DFT results

When AlMo$_{3}$Ru$_{4}$ (Cmmm, orthorhombic) is calculated with HSE06 (remark: doubtful: it includes the strain energy of another functional's geometry), the formation energy is -0.24 eV/atom.
We ran PBEsol on BGa$_{3}$P$_{3}$Sb (Amm2, orthorhombic) (at the lattice parameters of Al$_{3}$BP$_{3}$Sb) (remark: without LO-TO splitting) and found that its highest zone-center phonon frequency is 602 cm-1.
We ran PET-OMat-S (machine-learned potential) on TaRu2 (Cmmm) and found that its shear modulus (Hill average) is 94.56 GPa, its Young's modulus (Hill average) is 252.1 GPa, its Poisson's ratio (Hill average) is 0.333, its longitudinal speed of sound in a polycrystal is 5.213 km/s, its transverse speed of sound in a polycrystal is 2.608 km/s and its elastic Debye temperature is 351.2 K.
We ran PBEsol+DMFT on NbS2F2 (P-1) (at 4 GPa) and found that its largest lasting moment of a d shell in the paramagnet is 0.000 μB and its largest instantaneous moment of a d shell is 1.461 μB.
When Cs4TlCl5 (I4) (+2.4% uniaxial strain along [100]) is calculated with PBEsol, the lowest optical phonon at the zone centre (negative if imaginary) is 32.85 cm⁻¹, the mean electronic relative permittivity is 2.762 and the long-wavelength refractive index (mean over directions) is 1.662.
When ScAgSSe (R3m) is calculated with LDA, the volume is 20.9 Å³/atom.
We ran GAM on La$_{4}$P$_{3}$Se (I4/mmm, tetragonal) and found that its density of states within about 0.2 eV of the Fermi level is 0.481 states/eV per atom.
We ran PBEsol on AsCdHgI$_{3}$Zn (Pm, monoclinic) and found that its bulk modulus is 18 GPa.
We ran PET-OMat-S (machine-learned potential) on GaIr$_{2}$Mg (P4/mmm, tetragonal) and found that its formation energy is -0.45 eV/atom.
We ran r²SCAN+SOC on PbGe3 (C2/m) and found that its density of states within about 0.4 eV of the Fermi level is 0.122 states/eV per atom.
We ran r²SCAN on Ge$_{3}$Rh$_{5}$ (Cmmm, orthorhombic) (at the lattice parameters of Rh$_{5}$Sn$_{3}$) and found that its lowest optical phonon at the zone centre (negative if imaginary) is -90.45 cm⁻¹.
We ran LDA on Sn2TaSe4Te2 (C2/m) (-1% biaxial strain in the (001) plane) and found that its density of states within about 0.2 eV of the Fermi level is 0.422 states/eV per atom, its energy relative to the unstrained cell is 0.944 meV/atom and its mean in-plane stress, positive in tension is -0.643 GPa.
We ran PBEsol on Al$_{3}$AuSc$_{2}$ (Pmm2, orthorhombic) and found that its lowest optical phonon at the zone centre (negative if imaginary) is 89.47 cm⁻¹.
We ran MACE-MPA-0 (machine-learned potential) on Sr2CaBN3 (P4/mmm) and found that its lowest optical phonon at the zone centre (negative if imaginary) is -29.87 cm⁻¹.
When CdO$_{2}$Zn (P4/mmm, tetragonal) is calculated with PBEsol, the density of states within about 0.4 eV of the Fermi level is 0.142 states/eV per atom and the energy of mixing from ZnO and CdO in the Fm-3m structure is 105.7 meV/atom.
We ran WC on Pd2InSn (P4/mmm) (on the lattice of Pd2InAl) (remark: doubtful) and found that its mean Fermi velocity is 8.029 10⁵ m/s.
When magnesium orthosilicate (Mg$_{2}$SiO$_{4}$) (P$\bar{3}$m1, trigonal) (under uniaxial strain of +3.6% in the [11$\bar{2}$0] direction, other dimensions fixed) is calculated with PET-OMat-S (machine-learned potential), the energy relative to the unstrained cell is 6.236 meV/atom and the uniaxial stress, positive in tension is 4.890 GPa.
When Rb$_{4}$SSe$_{3}$ (P3m1, trigonal) is calculated with HSE06 (remark: without LO-TO splitting), the highest zone-center phonon frequency is 374 cm-1.
We ran rVV10 on hexagonal boron nitride and found that its volume is 9.1 Å³/atom. Measurements on it find a volume of 9.04 Å³/atom (diffraction).
We ran PET-OMat-S (machine-learned potential) on GaGeP (P3m1, trigonal) (applied [0001]–[11$\bar{2}$0] shear of +4.5%) and found that its energy relative to the unstrained cell is 5.696 meV/atom and its shear stress is 1.840 GPa.
When Al4GeO8 (C2/m) (-1% uniaxial strain along [100]) is calculated with PBEsol, the static dielectric constant is 8.8.
When InMgNiSc$_{2}$ (Cmcm, orthorhombic) is calculated with MACE-MPA-0 (machine-learned potential), the formation energy is -0.34 eV/atom.
When CuAgHgSnSe2Te2 (C2) is calculated with SOGGA, the density of states within about 0.4 eV of the Fermi level is 0.168 states/eV per atom.
We ran r²SCAN-L on AgAl$_{4}$Ni$_{3}$ (Cmmm, orthorhombic) and found that its formation energy is -0.47 eV/atom.